Simulation summary

According to DFT-HSE06, a (10$\bar{1}$0) slab of Y$_3$AuAl$_3$Ge$_2$ in P$\bar{6}$2m, No. 189 (t$_{film}$ = 18.1 Å) (remark: doubtful: it includes the strain energy of another functional's geometry) has an E$_{surf}$ of 1.0 J m-2.
At the DFT-PBEsol level, TiCo4Ni in F-43m shows a computed energy band gap of 0.0 eV.
At the DFT-r2SCAN level, Sr$_3$Ag$_8$Sn in Cm, No. 8 shows a mean density of states in a window of roughly ±0.4 eV centred on E$_F$ of 0.390 states/eV per atom.
At the DFT-PBEsol level, substitutional Zn on the Sn site ($\mathrm{Zn_{Sn}}$) (site 1 of 2) in Au$_4$Ag$_5$InSn$_2$ in P3m1, No. 156 (1 in every 8 substituted) shows a mean density of states in a window of roughly ±0.4 eV centred on E$_F$ of 0.287 states/eV per atom.
At the MACE-MPA-0 (machine-learned potential) level, the (010) surface of Sr2Ga2Al in C2/m (4.6 Å film) shows an E$_{surf}$ of 0.6 J m-2.
At the DFT-PBEsol level, MgSc$_4$Al$_5$ in P4/mmm, No. 123 (remark: without LO-TO splitting) shows a top zone-centre optical mode of 287 cm-1.
According to DFT (LDA), a (111) slab of Ag$_3$ZnIn$_8$ in Pm$\bar{3}$m, No. 221 (t$_{film}$ = 11.3 Å) (remark: doubtful: it includes the strain energy of another functional's geometry) has an E$_{surf}$ of 0.7 J m-2.
At the PET-OMAD-S (machine-learned potential) level, Pb$_2$SnSe$_3$ in C2/m, No. 12 shows a formation energy per atom of -0.5 eV per atom.
According to DFT-HSE06, a (001) slab of Sb$_5$Se$_8$ in F$\bar{4}$3m, No. 216 (t$_{film}$ = 17.5 Å) (remark: doubtful: it includes the strain energy of another functional's geometry) has an E$_{surf}$ of 0.1 J m-2.
Measurements on bulk Ga (Cmce) find a band gap of 0 eV (a metal, no gap). According to MVS, a (110) slab of body-centered tetragonal Ga (t$_{film}$ = 10.0 Å) has a computed energy band gap of 0.0 eV.
At the rVV10 level, a sheet of Zr$_3$Se$_4$Te$_2$ in C2/m, No. 12 (1 monolayer) shows a mean density of states in a window of roughly ±0.2 eV centred on E$_F$ of 0.197 states/eV per atom.
At the DFT-HSE06 level, a (010) slab of MnAl$_2$ in Fddd, No. 70 (t$_{film}$ = 7.9 Å) shows a mean density of states in a window of roughly ±0.2 eV centred on E$_F$ of 0.318 states/eV per atom, a DOS spin polarization near E$_F$ of -30.89 % and a maximum local spin moment of 3.693 μ_B.
According to OFR2, PdAuSn$_4$ in P4/mmm, No. 123 has a formation energy per atom of -0.2 eV per atom.
According to DFT-PBEsol, B$_4$CO$_4$ in I$\bar{4}$, No. 82 has a second-order elastic constant C$_{13}$ of 139.7 GPa, a second-order elastic constant C$_{33}$ of 461.2 GPa, a second-order elastic constant C$_{44}$ of 278.8 GPa, a Poisson's ratio ν$_H$ in the Hill approximation of 0.166, a polycrystalline P-wave velocity of 12.94 km/s and a speed of sound (shear waves, polycrystal) of 8.192 km/s.
According to AM05, I substituting for Br in Rb2SeBr4 in I4/mmm (1 in 16) (remark: doubtful: it includes the strain energy of another functional's geometry) has a substitutional energy of 0.4 eV.
At the DFT-HSE06 level, a neutral Se-site vacancy ($\mathrm{V_{Se}}$) in Zn$_7$S$_5$Se$_2$ in Imm2, No. 44 (28-atom cell, chemical potentials of the pure elements) shows an E$_{form}$ of 3.9 eV.
According to DFT (LDA), Bi substituting for Ge in a sheet of Ge2AlTaO6 (1 in 6) has a total magnetic moment per cell of 1 μ_B and a maximum local spin moment of 0.460 μ_B.
At the DFT-HSE06 level, a (001) slab of Ti$_4$SnTe$_8$ in F$\bar{4}$3m, No. 216 (t$_{film}$ = 5.6 Å) (remark: doubtful: it includes the strain energy of another functional's geometry) shows an E$_{surf}$ of 0.1 J m-2.
According to DFT-r2SCAN, a (010) slab of TaRu in Cmmm, No. 65 (t$_{film}$ = 10.1 Å) has a computed energy band gap of 0.0 eV.
According to DFT-PBEsol, a (110) slab of Ta$_2$NbAsP$_2$ in Amm2, No. 38 (t$_{film}$ = 9.5 Å) has an E$_{surf}$ of 3.0 J m-2.
At the MACE-MPA-0 (machine-learned potential) level, HfZrO in Cmmm shows an atomic volume of 16 Å³/atom.
At the DFT-r2SCAN level, the (10-10) surface of NbAuSe2 in P63/mmc (8.9 Å film) shows a WF of 4.3 eV.
According to DFT-r2SCAN, substitutional La on the Y site ($\mathrm{La_{Y}}$) (14-fold site) in Y$_6$AuAg$_5$ in P2/m, No. 10 (1 in every 12 substituted) has a mean density of states in a window of roughly ±0.4 eV centred on E$_F$ of 0.686 states/eV per atom.
According to OFR2, TiWO4 in Pnc2 has a mean density of states in a window of roughly ±0.4 eV centred on E$_F$ of 0.660 states/eV per atom.
At the DFT-r2SCAN level, substitutional B on the Al site ($\mathrm{B_{Al}}$) (site 1 of 3) in GaAl$_5$N$_5$P in R3, No. 146 (1 in every 10 substituted) shows a computed max. energy gap near E$_F$ of 2.785 eV and a computed E$_{LUMO}$ − E$_{HOMO}$ of 2.785 eV.
According to DFT-r2SCAN, substitutional Se on the Cl site ($\mathrm{Se_{Cl}}$) in EuBi$_2$O$_4$Cl in P4/mmm, No. 123 (1 in every 4 substituted) has a mean density of states in a window of roughly ±0.4 eV centred on E$_F$ of 0.359 states/eV per atom, a DOS spin polarization near E$_F$ of 76.90 %, a total magnetic moment per cell of 23.01 μ_B and a maximum local spin moment of 5.860 μ_B.
According to DFT-r2SCAN, a neutral Pt-on-Cr antisite in Cr2FePt9 in P4/mmm (48-atom cell) has an average displacement of first-nearest-neighbor atoms away from the defect site of 0.030 Å and a largest host-atom relaxation distance of 0.035 Å.
At the r2SCAN+SOC level, a neutral Cu-on-As antisite in CsCuAs in C2/m (36-atom cell) shows a mean density of states in a window of roughly ±0.4 eV centred on E$_F$ of 0.555 states/eV per atom.
According to PBEsol+DMFT, Fe$_2$CoGaC in P2/m, No. 10 has a largest long-lived d-shell local moment in the paramagnetic state of 0.961 μ_B and a largest instantaneous d-shell moment m$_{inst}$ of 1.956 μ_B.
According to r2SCAN+rVV10, substitutional Cu on the Co site ($\mathrm{Cu_{Co}}$) in FeCo$_2$Pt$_5$Ni$_2$ in P4/mmm, No. 123 (Cu doping level: 10%) has a mean density of states in a window of roughly ±0.4 eV centred on E$_F$ of 0.837 states/eV per atom, a DOS spin polarization near E$_F$ of -59.28 %, a total magnetic moment per cell of 53.11 μ_B and a maximum local spin moment of 3.285 μ_B.
At the PBEsol+SOC level, a (110) slab of Hf$_4$MnFe$_3$ in P4/mmm, No. 123 (t$_{film}$ = 4.4 Å) shows a mean density of states in a window of roughly ±0.2 eV centred on E$_F$ of 1.368 states/eV per atom, a maximum local spin moment of 2.273 μ_B and a magnitude of the largest atomic orbital magnetic moment of 0.060 μ_B.
According to DFT-r2SCAN, a (11$\bar{2}$0) slab of CoPtNi$_2$Si$_5$ in P3m1, No. 156 (t$_{film}$ = 7.5 Å) has an E$_{surf}$ of 1.6 J m-2.